DFT results

orthorhombic Cu<sub>3</sub>AsS<sub>4</sub>, +0.8% (001) biaxial strain; r2SCAN; lattice constant a: 7.430 Å; lattice constant b: 6.455 Å; lattice constant c: 6.099 Å; density: 4.471 g/cm³; mean distance to the nearest neighbour: 2.260 Å; shortest distance from S to its first shell of neighbours: 2.240 Å [experimental value: Cu3AsS4 (Pmn21): a = 7.413, b = 6.44, c = 6.158 Å (diffraction, on the paper's own axes); unstrained Cu3AsS4 (enargite, Pmn21): density 4.45 g/cm³ (specific gravity)]
Pb4S2SeTe (Pmm2), at 1 GPa; rev-vdW-DF2; lattice constant a: 4.241 Å; lattice constant b: 4.472 Å; lattice constant c: 11.86 Å; density: 8.116 g/cm³; mean distance to the nearest neighbour: 2.826 Å; shortest distance from Te to its first shell of neighbours: 3.052 Å
I6 K1 Te1 Tl1 (P4<sub>2</sub>/mmc, #131), external pressure of 3 GPa; LDA; lattice constant a: 7.639 Å; lattice constant c: 10.69 Å; density: 6.031 g/cm³; mean distance to the nearest neighbour: 3.051 Å; mean distance from the I site to its first shell of neighbours: 2.836 Å
Au1 Fe1 O1 Te1 (Cmme, #67); PBE; lattice constant a: 5.582 Å; lattice constant b: 5.669 Å; lattice constant c: 9.778 Å; density: 8.510 g/cm³; mean distance to the nearest neighbour: 2.429 Å; shortest distance from Te to its first shell of neighbours: 2.878 Å
Ag3 Cd1 (P6<sub>3</sub>/mmc, #194), +0.75% axial strain in the [0001] direction; PBEsol; lattice constant a: 5.790 Å; lattice constant c: 4.789 Å; density: 10.41 g/cm³; mean distance to the nearest neighbour: 2.877 Å; shortest distance from Cd to its first shell of neighbours: 2.895 Å; longest distance from Cd to its first shell of neighbours: 2.928 Å
WMo4 (Fmmm), +2% biaxial strain in the (001) plane; PBE; lattice constant a: 3.230 Å; lattice constant b: 4.574 Å; lattice constant c: 21.98 Å; density: 11.61 g/cm³; mean distance to the nearest neighbour: 2.725 Å; shortest distance from W to its first shell of neighbours: 2.733 Å
BAl3As4 (Amm2); PBEsol; lattice constant a: 3.842 Å; lattice constant b: 7.748 Å; lattice constant c: 11.02 Å; density: 3.962 g/cm³; mean distance to the nearest neighbour: 2.276 Å
CsGaRe2O6 (P4/mmm); PBEsol; lattice constant a: 5.928 Å; lattice constant c: 3.792 Å; density: 8.361 g/cm³; mean distance to the nearest neighbour: 1.989 Å; shortest distance from Ga to its first shell of neighbours: 1.869 Å; longest distance from Ga to its first shell of neighbours: 1.869 Å
Sc2TaNbSe6 (R3), at 1 GPa; PBE; lattice constant a: 6.287 Å; lattice constant c: 19.46 Å; density: 6.263 g/cm³; mean distance to the nearest neighbour: 2.648 Å; shortest distance from Sc to its first shell of neighbours: 2.654 Å; longest distance from Sc to its first shell of neighbours: 2.684 Å
In2Al8P5Sb5 (Cm), +1.5% uniaxial strain along [010]; r2SCAN; lattice constant a: 21.72 Å; lattice constant b: 4.223 Å; lattice constant c: 11.67 Å; density: 3.897 g/cm³; mean distance to the nearest neighbour: 2.474 Å; shortest distance from In to its first shell of neighbours: 2.566 Å
Au2 S4 W1 (P-42m, #111), +3% axial strain in the [110] direction; PBE+D3(BJ); lattice constant a: 5.746 Å; lattice constant c: 5.135 Å; density: 6.923 g/cm³; mean distance to the nearest neighbour: 2.327 Å; shortest distance from W to its first shell of neighbours: 2.269 Å; longest distance from W to its first shell of neighbours: 2.270 Å
Co2 Fe3 O5 (R-3m, #166), -0.5% axial strain in the [0001] direction; PBEsol; lattice constant a: 3.067 Å; density: 6.467 g/cm³; mean distance to the nearest neighbour: 2.103 Å; shortest distance from Co to its first shell of neighbours: 2.096 Å; longest distance from Co to its first shell of neighbours: 2.115 Å
hcp lanthanum (P6<sub>3</sub>/mmc, #194); PBEsol; lattice constant a: 3.658 Å; lattice constant c: 5.950 Å; density: 6.691 g/cm³ [experimental value: La (α hcp, P63/mmc): density 6.174 g/cm³ (293 K, X-ray)]
ordered Hf<sub>0.5</sub>Ti<sub>0.5</sub>N (P4/mmm, #123); PBEsol; lattice constant a: 3.096 Å; lattice constant c: 4.361 Å; density: 10.11 g/cm³; mean distance to the nearest neighbour: 2.181 Å; shortest distance from Ti to its first shell of neighbours: 2.181 Å; longest distance from Ti to its first shell of neighbours: 2.189 Å
wurtzite gallium nitride (P6<sub>3</sub>mc, #186), +2.4% (11-20) biaxial strain; PBEsol; lattice constant a: 3.229 Å; lattice constant c: 5.310 Å; density: 5.910 g/cm³; mean distance to the nearest neighbour: 1.960 Å; shortest distance from N to its first shell of neighbours: 1.960 Å; longest distance from N to its first shell of neighbours: 1.986 Å [experimental value: unstrained GaN (hexagonal, P63mc): density 6.1 g/cm³ (293 K); unstrained GaN (wurtzite, P63mc): a = 3.19, c = 5.19 Å (300 K)]
SnGeS2Te2 (Pm), at 6 GPa; PBE+D3(BJ); lattice constant a: 5.654 Å; lattice constant b: 3.745 Å; lattice constant c: 6.183 Å; density: 6.521 g/cm³; mean distance to the nearest neighbour: 2.611 Å; shortest distance from S to its first shell of neighbours: 2.376 Å